1. ordered AgBr₀.₅I₀.₅ [P4₂cm, No. 101]: HSE06+D3(BJ) (remark: doubtful: it relaxed to a cell whose proportions differ from the given one's by over 8%) ΔH_f -0.40 eV atom⁻¹
2. Al₄BP₅ [R3m, No. 160]: DFT-PBEsol hole effective mass (harmonic mean over directions) 0.336 m0
3. O₂Si [C2, No. 5], biaxially strained by -2.4% in the (010) plane: DFT (LDA) atomic volume 12.8 Å³/atom; vs measured: unstrained O2Si (P3221): volume 12.56 Å³/atom (298 K, diffraction)
4. AgBSe₂ [Cc, No. 9]: DFT-PBEsol transverse wave speed c_T in a polycrystalline solid 1.500 km s⁻¹, elastic Debye temperature θ_D 177.6 K
5. Hf2TiSe6 [C2/m]: r2SCAN+rVV10 (remark: doubtful: the gap is so narrow that the bands may be inverted) effective mass of electrons 0.60 m0
6. CdPb₃Se₃Te [R3m, No. 160]: HISS elastic stiffness coefficient c13 12.67 GPa, elastic stiffness coefficient c33 22.74 GPa, elastic stiffness coefficient c44 12.17 GPa, Poisson's ratio (Voigt–Reuss–Hill average) 0.344, longitudinal wave velocity of the polycrystalline aggregate 2.328 km s⁻¹, transverse wave speed c_T in a polycrystalline solid 1.135 km s⁻¹
7. NiRuV [P6̄m2, No. 187]: DFT (r2SCAN) near-Fermi-level density of states (DOS, window half-width ≈ 0.2 eV) 0.898 states/eV per atom, average Fermi velocity 3.057 10⁵ m/s
8. Cl₂O₂W [Cmcm, No. 63]: r2SCAN+rVV10 (remark: without LO-TO splitting) highest-frequency Γ mode without LO–TO splitting 794 cm-1
9. PSiTl [R3m, No. 160]: DFT (r2SCAN) (remark: doubtful: the gap is so narrow that the bands may be crossed or inverted) calculated smallest direct gap 0.032 eV
10. BaIr2Cu [R3m], -1.2% biaxial strain in the (0001) plane: r2SCAN-L atomic volume 22.6 Å³/atom
11. AgNiP [P4/nmm, No. 129], in the MgNiP lattice: DFT-PBEsol near-Fermi-level density of states (DOS, window half-width ≈ 0.2 eV) 0.694 states/eV per atom, ħω_p (directional average) 5.511 eV, free-carrier plasma energy in the ab plane 5.849 eV, Drude plasma frequency for light polarized along c 4.764 eV, direction-averaged ρλ 8.136 10⁻¹⁶ Ω m², basal-plane ρλ 7.338 10⁻¹⁶ Ω m²
12. C₄CaN₄PbS₄ [C2, No. 5]: SCAN (remark: doubtful: it includes the strain energy of another functional's geometry) ΔH_f -0.28 eV atom⁻¹
13. AlInMgSe₄ [I4̄, No. 82]: DFT (r2SCAN) min. optical phonon freq. at Γ (imag. as negative) 71.29 cm-1, average lattice thermal conductivity at 300 K 6.142 W/(m·K), lattice thermal conductivity κ_⊥ (normal to c) at 300 K 5.295 W/(m·K), κ_ph ∥ c at 300 K 7.836 W/(m·K), lattice thermal conductivity (κ_xx + κ_yy + κ_zz)/3 at 300 K with one isotope per element 6.269 W/(m·K)
14. Cu₂TaTi [Fm3̄m, No. 225]: DFT-PBEsol ΔH_f 0.08 eV atom⁻¹
15. HfNiZn [I4mm, No. 107]: hybrid DFT (HSE06) calculated energy gap 0.00 eV
16. Br₂Cl₄Cs₂Ti [C2/m, No. 12]: vdW-DF2 ΔH_f -2.03 eV atom⁻¹
17. Hf₃S₅Se [Cm, No. 8]: PET-MAD-S 1.6+D3(BJ) (machine-learned potential) atomic volume 22.9 Å³/atom
18. CaGa₃La₂ [P4/mmm, No. 123]: BEEF-vdW K_0 44 GPa
19. ordered Hg₀.₅Zn₀.₅Se₀.₅S₀.₅ [Cc, No. 9]: hybrid DFT (HSE06) (remark: without LO-TO splitting) highest-frequency Γ mode without LO–TO splitting 298 cm-1
20. Ba₂NbO₆Ti [Fm3̄m, No. 225], P = 2 GPa: DFT (r2SCAN) electron-phonon coupling constant λ 0.192, electron mean free path at 300 K 12.38 nm
21. NiAu3 [I4/mmm]: revTPSS atomic volume 15.4 Å³/atom
22. InSb₂Ti₆ [P6̄2m, No. 189]: WC near-Fermi-level density of states (DOS, window half-width ≈ 0.2 eV) 0.593 states/eV per atom
23. ordered Si₀.₅Ge₀.₁₂₅Sn₀.₃₇₅ [Pmm2, No. 25]: rVV10 ΔH_f 0.15 eV atom⁻¹
24. Al₅Bi₃Ga₂P₄ [R3m, No. 160]: PET-MAD-S 1.6 (machine-learned potential) Voigt–Reuss–Hill shear modulus 32.07 GPa, Hill-averaged Young's modulus 81.55 GPa, elastic stiffness coefficient c11 103.0 GPa, elastic stiffness coefficient c12 35.45 GPa, elastic stiffness coefficient c13 34.10 GPa, elastic stiffness coefficient c33 123.3 GPa